Crystal & Symmetry & System & Theory & Remark & Static dielectric constant & experiment \\
\hline
tetragonal Cs$_4$Li$_4$Te$_3$Se & I4mm & - & PBEsol & - & 9.2 & - \\
Sn3GeO8 & P-4m2 & at 10 GPa & r2SCAN+D3(BJ)-ATM & - & 10.9 & - \\
β-Ga$_2$O$_3$ & C2/m & (010) biaxial strain, ε = +1.5% & r2SCAN & - & 11.2 & unstrained Ga2O3 (C2/m): static permittivity 10 (approximate) \\
rhombohedral Mg$_4$HgS$_5$ & R3m & - & PBEsol & doubtful & 8.6 & - \\
tetragonal Al$_2$SnSe & I$\bar{4}$2d & (110) biaxial strain, ε = +1% & PBEsol & doubtful & 16.9 & - \\
rhombohedral CuGaC$_4$P$_3$N & R3m & - & r2SCAN+D3(BJ)-ATM & - & 4.2 & - \\
hexagonal RbC & P$\bar{6}$2m & lattice fixed to that of CsC & r2SCAN & - & 18.1 & - \\
monoclinic LaCuSnS$_3$ & P2$_1$/m & (001) biaxial strain, ε = -2% & r2SCAN & doubtful: it relaxed to a cell whose proportions differ from the given one's by over 8% & 17.3 & - \\
ScBiSbInO6 & R3 & - & r2SCAN & - & 13.4 & - \\
monoclinic ScAlSi$_2$O$_7$ & C2 & lattice fixed to that of LuAlSi$_2$O$_7$ & PBEsol & - & 12.4 & - \\
rhombohedral K$_4$ZnSb$_2$ & R$\bar{3}$m & - & r2SCAN & - & 7.8 & - \\
rhombohedral Na$_2$ZnGeCl$_6$ & R3 & - & PBEsol & - & 8.2 & - \\
Cs2Rb2BeAsP & R3m & - & PBEsol & doubtful & 9.1 & - \\
monoclinic TlSbF$_6$ & C2/m & (001) biaxial strain, ε = +1% & PBEsol & - & 7.4 & - \\
triclinic Ru$_3$As$_7$P$_5$ & P1 & +3% strain along the [010] axis, no transverse cell relaxation & PBEsol & doubtful & 26.8 & - \\
BaCu2S2 & I41/amd & - & PBEsol & - & 14.0 & - \\
spinel CaIn$_2$S$_4$ & - & - & PBEsol & - & 12.3 & - \\
rhombohedral InGa$_3$Al$_3$P$_7$ & R3m & - & PBEsol & doubtful & 12.0 & - \\
tetragonal Na$_2$SO$_4$ & I$\bar{4}$2m & - & r2SCAN & - & 4.1 & Na2SO4 (Fddd): static permittivity 7.9 (298 K) \\
orthorhombic SrZn$_2$O$_3$ & Immm & - & r2SCAN & - & 21.4 & - \\
hexagonal KInO$_2$ & P6$_3$/mmc & +2% biaxial strain in (11$\bar{2}$0), no Poisson relaxation & r2SCAN & - & 10.5 & - \\
orthorhombic Na$_2$SiP$_2$ & Ibam & - & r2SCAN & - & 13.4 & - \\
tetragonal LiLa$_2$AuO$_2$Te$_2$ & P$\bar{4}$m2 & +1.5% biaxial strain in (001), no Poisson relaxation & r2SCAN+D3(BJ) & - & 21.8 & - \\
HfSi3C4 & P-4m2 & - & PBEsol & doubtful & 14.0 & - \\
rhombohedral ZrSn$_5$N$_8$ & R$\bar{3}$m & - & PBEsol & doubtful & 25.1 & - \\
orthorhombic Cs$_4$Au$_2$PSb & Amm2 & - & r2SCAN & - & 12.9 & - \\
MgZnSn2Se3Te & Cm & - & PBEsol & doubtful & 43.7 & - \\
tetragonal ScAgCr$_2$O$_8$ & I$\bar{4}$m2 & - & PBEsol & doubtful & 19.4 & - \\
orthorhombic GaS & Pnnm & ε_[100] = -1%, uniaxial & r2SCAN & - & 10.2 & unstrained GaS (P63/mmc): static permittivity 8.63 (average over crystal directions) \\
monoclinic Ba$_2$YTaO$_6$ & C2/m & - & PBEsol & - & 37.0 & Ba(Y0.5Ta0.5)O3 (alloy, Fm-3m): static permittivity 33 (ceramic, at microwave frequency) \\
trigonal Ba$_2$SH$_2$ & P$\bar{3}$m1 & at 4.5 gigapascals & r2SCAN+D3(BJ) & - & 9.0 & - \\
cubic Ba$_4$Po$_3$Te & Pm$\bar{3}$m & - & r2SCAN & - & 12.3 & - \\